## In2AlAs3 [P63mc], Zn substituting for In (site 1 of 2), 1 in 16
r2SCAN results
unit-cell edge length a: 4.180 Å
cell length c: 20.79 Å
mean distance between the dopant and its 4 nearest neighbours: 2.469 Å
atomic volume change ΔΩ/Ω0: -1.153 %

## FeSi2 [P4/mmm, tetragonal], aluminum dopant on a silicon site (Al_Si), on 1 of 36 sublattice sites
r2SCAN results
unit-cell edge length a: 2.682 Å
cell length c: 5.124 Å
mean distance between the dopant and its 5 nearest neighbours: 2.419 Å
atomic volume change ΔΩ/Ω0: 0.454 %

## Ga3PAsSb [Pm, monoclinic], silicon dopant on a gallium site (Si_Ga) (site 6 of 6), on 1 of 12 sublattice sites
r2SCAN results
unit-cell edge length a: 5.653 Å
lattice parameter b: 4.130 Å
cell length c: 12.19 Å
mean distance between the dopant and its 4 nearest neighbours: 2.412 Å
atomic volume change ΔΩ/Ω0: -0.040 %

## Cu2ZnSiS4 [Pc, monoclinic], indium dopant on a silicon site (In_Si), on 1 of 4 sublattice sites
r2SCAN results
unit-cell edge length a: 6.167 Å
lattice parameter b: 6.428 Å
cell length c: 9.666 Å
mean distance between the dopant and its 4 nearest neighbours: 2.442 Å
atomic volume change ΔΩ/Ω0: 2.743 %

## Be12Au [I4/mmm, tetragonal], lithium dopant on a gold site (Li_Au), on 1 of 4 sublattice sites
r2SCAN results
unit-cell edge length a: 7.332 Å
cell length c: 4.239 Å
mean distance between the dopant and its 20 nearest neighbours: 2.694 Å
atomic volume change ΔΩ/Ω0: -0.264 %

## ordered Zr0.5Ti0.5Se2 [P2/m, monoclinic], rhenium dopant on a titanium site (Re_Ti), on 1 of 4 sublattice sites
r2SCAN+D3(BJ) results
unit-cell edge length a: 6.116 Å
lattice parameter b: 3.666 Å
cell length c: 6.314 Å
mean distance between the dopant and its 6 nearest neighbours: 2.573 Å
atomic volume change ΔΩ/Ω0: -0.357 %

## ordered HfS0.5Se1.5 [P3m1, trigonal], tantalum dopant on a hafnium site (Ta_Hf) (next to 3 S and 3 Se), on 1 of 8 sublattice sites
r2SCAN+D3(BJ) results
unit-cell edge length a: 3.687 Å
cell length c: 12.23 Å
mean distance between the dopant and its 6 nearest neighbours: 2.559 Å
atomic volume change ΔΩ/Ω0: -1.661 %

## AuGaSe2 [P42/m, tetragonal], arsenic dopant on a selenium site (As_Se), on 1 of 16 sublattice sites
HSE06 results
unit-cell edge length a: 6.558 Å
cell length c: 6.454 Å
mean distance between the dopant and its 3 nearest neighbours: 2.419 Å
atomic volume change ΔΩ/Ω0: 1.575 %

## ordered SnGe0.5Si1.5N4 [R3m, rhombohedral], antimony dopant on a tin site (Sb_Sn) (4-fold site), on 1 of 4 sublattice sites
r2SCAN results
unit-cell edge length a: 5.788 Å
cell length c: 14.83 Å
mean distance between the dopant and its 4 nearest neighbours: 2.056 Å
atomic volume change ΔΩ/Ω0: 1.151 %

## ordered Mg0.5Cd0.5S0.5Se0.5 [Pmc21, orthorhombic]
HSE06 results
unit-cell edge length a: 4.204 Å
lattice parameter b: 7.236 Å
cell length c: 6.783 Å
calculated density: 3.988 g/cm^3
nearest-neighbor distance averaged over all atoms: 2.508 Å
shortest interatomic distance: 2.450 Å

## Pb3Cd3S4Se2 [Cm, monoclinic]
r2SCAN results
unit-cell edge length a: 15.27 Å
lattice parameter b: 4.468 Å
cell length c: 10.58 Å

## ScHf2Zn3 [P4/mmm, tetragonal]
r2SCAN results
unit-cell edge length a: 3.287 Å
cell length c: 9.924 Å
calculated density: 9.261 g/cm^3
nearest-neighbor distance averaged over all atoms: 2.851 Å
average nearest-neighbor distance around Hf (CN = 8): 2.849 Å

## CsB3H3 [Fm-3m, cubic], carbon dopant on a boron site (C_B), on 1 of 24 sublattice sites
r2SCAN results
unit-cell edge length a: 9.529 Å
average nearest-neighbor distance at the doped site: 1.086 Å
atomic volume change ΔΩ/Ω0: -1.122 %

## Sr2OI2 [Ibam, orthorhombic]
HSE06 results
unit-cell edge length a: 7.664 Å
lattice parameter b: 13.02 Å
cell length c: 6.486 Å
measured: a = 7.452, b = 12.983, c = 6.492 Å (re-indexing of a published X-ray powder pattern, on the paper's own axes)

## A15 Ta
r2SCAN results
unit-cell edge length a: 5.293 Å
calculated density: 16.21 g/cm^3
nearest-neighbor distance averaged over all atoms: 2.725 Å
average nearest-neighbor distance around Ta (CN = 12): 3.026 Å
measured: a = 5.295 Å (A15 (beta-W type), 293 K, powder X-ray diffraction); Ta (cubic, Im-3m): density = 16.6 g/cm³

## InAuAs2 [C2/m, monoclinic]
PBEsol results
unit-cell edge length a: 11.54 Å
lattice parameter b: 3.676 Å
cell length c: 4.259 Å